First-principles data

Q: What does PBE give for In2NP [P3m1]?
A: The average volume per atom is 21.0 Å³ per atom.

Task: estimate the PBEsol result for InN3Sc2 [C2/m].
Answer: average volume per atom 11.7 Å³ per atom

Q: What does PBE give for AlInS3 [R-3]?
A: The average volume per atom is 20.1 Å³ per atom.

Q: What does rev-vdW-DF2 give for BiSbSnTe4 [R3m]?
A: The average volume per atom is 33.3 Å³ per atom.

Q: What does GFN1-xTB (tight binding) give for MoNbS6W [P1]?
A: The average volume per atom is 16.7 Å³ per atom.

Measurements on NTa (P-62m) find a volume of 11.34 Å³/atom (diffraction).
Q: What does PBEsol give for ε-NTa [P-62m]?
A: The average volume per atom is 11.2 Å³ per atom.

Task: estimate the GFN1-xTB (tight binding) result for AlGa2P3 [Imm2].
Answer: average volume per atom 22.1 Å³ per atom

In the lab, AsGa (F-43m) shows a volume of 22.59 Å³/atom (diffraction).
Q: What does PET-OMAD-S (machine-learned potential) give for AsGa?
A: The average volume per atom is 22.7 Å³ per atom.

Task: estimate the PET-OMAD-S (machine-learned potential) result for ordered YSc0.5Ga0.5N2 [R3m].
Answer: average volume per atom 12.2 Å³ per atom

Q: What does PBEsol+D3(BJ) give for ordered Cd0.25Hg0.75Te [P-43m]?
A: The average volume per atom is 33.1 Å³ per atom.

Task: estimate the PBE result for ordered In0.75Ga0.25Te [I422].
Answer: average volume per atom 32.4 Å³ per atom

Task: estimate the PBEsol result for AlCdIn2Ni4Zr2 [Amm2].
Answer: average volume per atom 16.2 Å³ per atom

Q: What does SevenNet-0+D3(BJ) (machine-learned potential) give for ordered Mg0.6Zn0.4O [Immm]?
A: The average volume per atom is 9.6 Å³ per atom.

Q: What does MACE-MPA-0 (machine-learned potential) give for B2NP [P4/mmm]?
A: The average volume per atom is 8.6 Å³ per atom.

Task: estimate the PET-MAD-S 1.6+D3(BJ) (machine-learned potential) result for 1T-HfS2 [P-3m1].
Answer: average volume per atom 22.4 Å³ per atom

Q: What does PET-OMAD-S+D3(BJ) (machine-learned potential) give for ordered Hg0.5Zn0.5Te0.5Se0.5 [P3m1]?
A: The average volume per atom is 27.3 Å³ per atom.